First-principles data

1. nickel chloride NiCl2, sheet: DFT-r2SCAN magnetic moment 0.67 μB/atom
2. MnO (space group P42/mmc): DFT-HSE06 (remark: not the ground state) magnetic moment 1.74 μB/atom
3. SmO (space group Fm-3m), at 6 GPa: DFT-PBEsol magnetic moment 2.91 μB/atom
4. KMnCO3F (space group P-6m2): r²SCAN+rVV10 (remark: not the ground state) magnetic moment 0.71 μB/atom
5. Na3MnCPO7 (space group P21/m): PBE+U magnetic moment 0.38 μB/atom
6. MgMnTi2O6 (space group R3): PBE+U magnetic moment 0.50 μB/atom
7. trigonal RuNiCo intermetallic (space group P3m1, No. 156): DFT-PBEsol (remark: doubtful) magnetic moment 0.00 μB/atom
8. tetragonal zirconium vanadium nitride ZrVN2 (space group P4/mmm, No. 123), on the lattice of ZrTiN2: DFT-PBEsol magnetic moment 0.35 μB/atom
9. cubic FePt intermetallic (space group Pm-3m, No. 221), on the lattice of FeNi: DFT-PBE magnetic moment 1.49 μB/atom; vs observed: unstrained FePt (L1_0, P4/mmm): saturation moment per atom 1.7 μB (approximate value, magnetometry)
10. cubic RhCo intermetallic (space group Fd-3m, No. 227): RPBE magnetic moment 1.14 μB/atom
11. MnFe2Pd4Pt5 (space group Pmm2), on the lattice of MnFe2Pd4Ni5: DFT (LDA) magnetic moment 1.02 μB/atom
12. TaCo (space group Pm-3m): DFT-PBEsol (remark: not the ground state) magnetic moment 0.79 μB/atom
13. Co5N8 (space group F-43m): DFT-r2SCAN magnetic moment 0.17 μB/atom
14. tetragonal RuCu2Co2 intermetallic (space group I4/mmm, No. 139), on the lattice of RuRh2Co2: DFT-PBE magnetic moment 0.70 μB/atom
15. L10 FeNi (space group P4/mmm, No. 123): DFT (LDA) magnetic moment 1.60 μB/atom; vs observed: Fe0.5Ni0.5 (alloy, Fm-3m): saturation moment per atom 1.65 μB (magnetisation)
16. Mg3Mn4O7 (space group Immm), -1.2% biaxial strain in the (100) plane: DFT-PBEsol magnetic moment 1.32 μB/atom
17. cubic Co3O4: DFT-r2SCAN (remark: not the ground state) magnetic moment 0.43 μB/atom
18. tetragonal cesium copper nickel fluoride Cs2CuNiF6 (space group P4/mmm, No. 123): PBE+U magnetic moment 0.00 μB/atom
19. rhombohedral strontium chromium oxide SrCr4O8 (space group R-3m, No. 166): PBE+U magnetic moment 0.77 μB/atom
20. rhombohedral CoCu intermetallic (space group R-3m, No. 166), at 10 GPa: DFT-PBE magnetic moment 0.76 μB/atom
21. Ba2InNiO5 (space group Fmmm): DFT-r2SCAN magnetic moment 0.22 μB/atom
22. trigonal V2HfCN2 (space group P3m1, No. 156): DFT-PBE magnetic moment 0.07 μB/atom
23. rhombohedral Ni2Ti2N3F3 (space group R3, No. 146): DFT-PBEsol magnetic moment 0.00 μB/atom
24. HfTi4MnNi6 (space group P-3m1): DFT-PBE magnetic moment 0.01 μB/atom